Q: What does DFT-PBEsol give for hcp Ag [P63/mmc] (+2.25% shear strain between [11-20] and [0001])?
A: The lowest zone-centre optic mode frequency (negative when imaginary) is 67.80 cm⁻¹.

Task: estimate the PET-OMat-S (machine-learned potential) result for ZrCuNi3Ga [R3m, no. 160].
Answer: bulk modulus B 154 GPa

Q: What does MACE-MPA-0 (machine-learned potential) give for BaSrCa2O2S2 [P3m1, no. 156]?
A: The bulk modulus B is 46 GPa.

Task: estimate the DFT-HSE06 result for Ag2ZnAsS4 [I-42m, no. 121].
Answer: calculated bandgap 0.00 eV

Task: estimate the HISS result for MgAlGaSnAs4 [I-4] (at 1 GPa).
Answer: calculated Eg^dir 2.081 eV

Task: estimate the DFT-HSE06 result for LiZr3 [Pmmn, no. 59].
Answer: calculated bandgap 0.00 eV

Task: estimate the DFT-HSE06 result for SnGe6Pb [R3m, no. 160].
Answer: volume per atom 26.5 Å3/atom

Q: What does rev-vdW-DF2 give for InLaPt2Al2 [P-3m1]?
A: The lowest zone-centre optic mode frequency (negative when imaginary) is 65.80 cm⁻¹.

Task: estimate the DFT-PBEsol result for Ba3SrTa2O9 [P-3m1] (+1% biaxial strain in the (0001) plane).
Answer: volume per atom 15.4 Å3/atom
Measurements on unstrained Ba3SrTa2O9 (P63/mmc) find a volume of 16.34 Å³/atom (diffraction).

Q: What does DFT-r2SCAN give for Zn2SiO4 [Pbam, no. 55]?
A: The lowest zone-centre optic mode frequency (negative when imaginary) is 81.35 cm⁻¹, the average κL at 300 K is 7.021 W/(m K) and the mean phonon thermal conductivity κph at 300 K, excluding phonon-isotope scattering is 7.098 W/(m K).

Q: What does HSE06+D3(BJ) give for W3MoS3Se5 [P3m1, no. 156] (biaxially strained by +1% in the (0001) plane)?
A: The calculated Eg^dir is 1.198 eV.

Task: estimate the MACE-MPA-0 (machine-learned potential) result for Gd3GaO [Pm-3m, no. 221] (remark: not the ground state).
Answer: Voigt–Reuss–Hill shear modulus 41.89 GPa, E_VRH 108.5 GPa, stiffness matrix element C11 154.5 GPa, stiffness matrix element C12 55.23 GPa, stiffness matrix element C44 37.39 GPa and Voigt-Reuss-Hill Poisson ratio ν_VRH 0.295